Ti3Ga in Pmmn, (100) surface, 4.6 Å film by HISS => calculated bandgap 0.0 eV
SnGeTe3 in P-31m, No. 162, 2D sheet, 2 layers thick by HISS => calculated bandgap 0.0 eV
Hf3Si2(101) surface in P4/mbm, No. 127, film thickness 9.6 Å by r2SCAN => calculated bandgap 0.0 eV
Ti6C2O(001) surface in P4_2/mnm, No. 136, film thickness 4.6 Å by HSEsol => calculated bandgap 0.0 eV
InGaNSb in Pmn21 by HSE06 => calculated bandgap 0.0 eV
ScRuIn(110) surface in I4mm, No. 107, film thickness 9.5 Å by HISS => calculated bandgap 0.0 eV
La6RhSn2(10-10) surface in P-62m, No. 189, film thickness 22.0 Å by BLYP => calculated bandgap 0.0 eV
BaPtSi3(100) surface in I4mm, No. 107, film thickness 11.0 Å by HISS => calculated bandgap 0.0 eV [experiment: bulk BaPtSi3 (I4mm): band gap = 0 eV (a metal, no gap)]
K3OBr in P4/mbm, (101) surface, 10.6 Å film by PBEsol => calculated bandgap 0.7 eV
Y4Al2O(100) surface in I4/mmm, No. 139, film thickness 6.8 Å by SOGGA => calculated bandgap 0.0 eV
Fr3KBr4 in Cmmm by r2SCAN => calculated bandgap 4.4 eV
V2Al3 in P4/m, No. 83 by HISS => calculated bandgap 0.0 eV
Y3Ge2 in P4/mbm, (101) surface, 3.7 Å film by HSE06 => calculated bandgap 0.0 eV
Mg2Sc2MnS6, (110) slab, slab thickness of about 10 Å, indexed in the ordered cell, S atoms nearest the surface replaced with Te by HISS => calculated bandgap 2.5 eV
AlP in P4_2/mnm, No. 136 by HSE06 => calculated bandgap 2.5 eV [experiment: AlP (F-43m): band gap = 2.45 eV (300 K, indirect absorption edge)]
ZrSn2S4Se2 in C2/m, No. 12 by BEEF-vdW => calculated bandgap 0.7 eV
Sc4SbTe2S2 in C2/m by r2SCAN => calculated bandgap 0.0 eV
KNaZnSe2 in C2/c by HSE12s => calculated bandgap 2.9 eV
ScTeI in P3m1, sheet, 4 layers by r2SCAN+rVV10 (remark: doubtful: the gap is so narrow that the bands may be crossed or inverted) => calculated bandgap 0.0 eV
Ni4TiSi3 in Cmm2, No. 35 by HSE03 => calculated bandgap 0.0 eV
TiWCu in P4/nmm, (100) surface, 4.7 Å film by vdW-DF => calculated bandgap 0.0 eV
In3Sn in I4/mmm, No. 139 by HSE06 => calculated bandgap 0.0 eV
Mg4PdPtH8 in Cmmm, No. 65 by HSE06 => calculated bandgap 0.0 eV
Hg2Mg2Zn2SSe5 in Cm, No. 8 by r2SCAN => calculated bandgap 1.2 eV